Crystal; Symmetry; System; lab value; Method; Remark; net magnetic moment μ [μB per atom]
tetragonal ordered MnAl0.5In0.5; P4/mmm; -; -; DFT-HSE06; -; 2.08
triclinic C10H8Cl2CuI2N2; P-1; -; -; optB88-vdW; -; 0.04
monoclinic C2 Fe1 La1; Cc; -; -; DFT (LDA); -; 0.00
PuSn2; Cmmm; -; -; DFT-PBEsol; -; 0.00
orthorhombic Al5 Cr2 V2; Immm; +1% (001) biaxial strain; -; DFT-r2SCAN; -; 0.17
orthorhombic Fe1 Ir1 Ni1 V1; Pmmm; -1% (001) biaxial strain; -; optB86b-vdW; doubtful; 0.37
monoclinic S2 Se4 Ta1 Ti2; Cm; in the TaSn2S2Se4 lattice; -; rVV10; -; 0.11
orthorhombic Co3 Ge1 Ni3 Si5; Pmm2; -0.5% (001) biaxial strain; -; DFT-PBEsol; -; 0.10
orthorhombic Fe1 Mn1 Ni3; Imm2; -; -; DFT-HSE06; -; 1.80
MnGe; P213; +1.5% uniaxial strain along [001]; "unstrained MnGe (B20, P213): saturation moment per atom 0.95 μB (in a saturating field, 5 K, approximate; field-induced technical saturation above about 13 T, helimagnet, magnetization curves)"; DFT (LDA); -; 1.00
Heusler FeCo2Ge; Fm-3m; -3% (110) biaxial strain; unstrained FeCo2Ge (Fm-3m): saturation moment per atom 1.42 μB (polycrystal, saturation magnetisation at 5 K); LAK; -; 1.50
Heusler MnFe2Si; -; +1% (001) biaxial strain; unstrained MnFe2Si (L2_1, Fm-3m): saturation moment per atom 0.44 μB; DFT-PBEsol; -; 0.75
tetragonal Br4 Cl2 Ir1 Rb2; I4/mmm; -; -; BLYP; doubtful: the smearing may have much effect on the result; 0.07
hexagonal Ga1 Rh1 U1; P-62m; -; saturation moment per atom 0.39 μB (1.8 K, spontaneous magnetisation along c); LDA+SOC; -; 0.39
orthorhombic Co4 Ni3 Ru1; Pmm2; -; -; DFT-PBEsol; -; 0.89
monoclinic S8 Sn2 Ti1 V1; P2/m; ε_biax = +2% in the (001) plane, all other strains zero; -; HSE06+D3(BJ); -; 0.08
rutile VO2; P42/mnm; uniaxial strain ∥ [110]: +1.5%; -; BEEF-vdW; -; 0.33
tetragonal Fe7 Mn3 Ni2 Pd2; P4mm; -; -; DFT-r2SCAN; doubtful: the result may owe much to the strain of another method's geometry; 2.23
orthorhombic Fe5 Ir1; Cmmm; -; -; WC; -; 2.11
tetragonal Co5 Mn4; I4/mmm; -; -; HSE03; -; 2.55
tetragonal Al1 Pu1; P4/mmm; -; -; TM; -; 2.67
orthorhombic Co1 Pd2; Immm; 90° spin spiral; -; DFT (LDA); -; 0.00
orthorhombic F6 N1 O2 Pt1; Cmmm; uniaxial strain ∥ [010]: +0.8%; -; rev-vdW-DF2; -; 0.10
tetragonal Au3 Mn2; I4/mmm; +1% (001) biaxial strain; -; DFT (LDA); -; 1.56
orthorhombic Fe2 Mn1; Fmmm; ε_biax = +1.6% in the (001) plane, all other strains zero; -; LDA (VWN); -; 1.64
tetragonal Fe3 Ru1 Zn4; P4/mmm; -; -; DFT-r2SCAN; -; 1.07
rhombohedral Cl6 Hg1 Mn1 Na2; R3; spin-polarized, FM; -; v2-sregTM; -; 0.50
monoclinic Cl6 Cr2 Mg1; C2/m; -; -; rVV10; -; 0.89
tetragonal ordered ScZr0.5Ti0.5Co2; P4/mmm; -; -; DFT-r2SCAN; doubtful; 0.28
trigonal C1 N2 O2 Sm2; P-3m1; -; -; LDA+U; -; 1.43
CrHfF6; I4/mmm; spins alternating (001) planes; -; DFT-PBEsol; -; 0.00
Ti2MnPt2CuIn2; P-4m2; -; -; PBEsol+SOC; -; 0.24